DFT results

## tetragonal Ca2LaNbO6 in #87
r2SCAN results
maximum phonon frequency at Γ (simulation cell): 807.4 1/cm

## BaRhSnGe2 in I4mm
r2SCAN results
c-axis resistivity scaling figure of merit (ρ0λ): 17.44 10⁻¹⁶ Ω m²

## tetragonal CdSn4S5 in #79
HSE06 results
theoretical band gap: 0.51 eV

## tetragonal WCo2Ni in #123
AM05 results
V/N: 11.2 A^3/atom

## tetragonal In2Al2PSb3 in #115
PBEsol results
V/N: 29.4 A^3/atom

## orthorhombic HfWTi2Si4 in #25
optB88-vdW results
density of states N(E) averaged over approximately EF ± 0.2 eV: 0.581 states/eV per atom

## cubic trimolybdenum phosphide (Mo3P) in #223, constrained to the V3P lattice
r2SCAN results
average nearest-neighbor distance ⟨dNN⟩: 2.368 angstrom
⟨d⟩ from the Mo site to its 14 NNs: 2.673 angstrom

## tetragonal Fe7NiN2 in #139
MS0 results
density of states N(E) averaged over approximately EF ± 0.2 eV: 0.461 states/eV per atom
spin polarization near EF: -48.84 %
maximum atom-resolved spin moment: 3.139 Bohr magnetons

## rhombohedral LaCuGe2 in #166
PBEsol results
minimum optical phonon frequency ω_min at the Γ point (imaginary modes negative): 102.6 1/cm
basal-plane resistivity due to electron-phonon scattering at 300 K: 29.04 μΩ cm
phonon contribution to the c-axis resistivity at 300 K: 57.63 μΩ cm
total EPC strength λ: 0.304
mean free path le of conduction electrons at 300 K: 10.11 nm

## monoclinic Ag2B2S3Se in #5
PET-OMat-S (machine-learned potential) results
E_f: -0.20 eV/atom

## tetragonal MnCuZn6 in #123
PBEsol+SOC results
density of states N(E) averaged over approximately EF ± 0.2 eV: 0.327 states/eV per atom
maximum atom-resolved spin moment: 3.052 Bohr magnetons
maximum absolute site-resolved orbital moment m_orb: 0.013 Bohr magnetons

## monoclinic AgZnInS3 in #8
HSE06 results
theoretical band gap: 1.53 eV

## cubic NiIn4 in #221
PBEsol results
remark: without LO-TO splitting
highest Γ-point phonon frequency: 283 1/cm

## skippenite (Bi2Se2Te)
HSE06+D3(BJ) results
theoretical band gap: 1.04 eV
experimental value: Bi2Se2Te (alloy, R-3m): band gap = 0.25 eV (ARPES at 10-80 K)

## monoclinic MgZnHfTiN4 in #10, biaxially strained by +1.2% in the (001) plane
r2SCAN results
remark: without LO-TO splitting
highest Γ-point phonon frequency: 690 1/cm

## Pd2CuSn2 in P-3m1
HSE06 results
theoretical band gap: 0.00 eV

## tetragonal MnInGaTe4 in #82, constrained to the MgInGaTe4 lattice
TASK results
net magnetization: 0.71 Bohr magnetons per atom

## tetragonal Ni2AlGa in #123
PBEsol results
E_f: -0.55 eV/atom

## monoclinic lithium carbonate
WC results
theoretical band gap: 5.12 eV
experimental value: optical gap = 7.5 eV (roughly, between 7.1 and 7.6 eV by the onset's assumed shape, at 295 K, by reflection electron energy loss spectroscopy)

## rhombohedral Ta2NbV3 in #166
PET-OMAD-S (machine-learned potential) results
Hill shear modulus: 43.39 GPa
VRH Young's modulus: 120.4 GPa
maximum phonon frequency at Γ (simulation cell): 368.0 1/cm
energy relative to the composition-weighted average of TaV2 and TaNb2 in their Fd-3m forms: 28.61 meV/atom
Hill-averaged Poisson ratio: 0.388
aggregate compressional wave velocity VP: 4.659 km s⁻¹

## HfVGe in P4/nmm
PET-OMat-S (machine-learned potential) results
V/N: 16.6 A^3/atom

## cubic VRh in #221
optPBE-vdW results
E_f: -0.19 eV/atom

## tetragonal HfPd6Zn in #123
PBEsol results
minimum optical phonon frequency ω_min at the Γ point (imaginary modes negative): 104.1 1/cm

## tetragonal CdCu4 in #87
PBEsol results
E_f: 0.05 eV/atom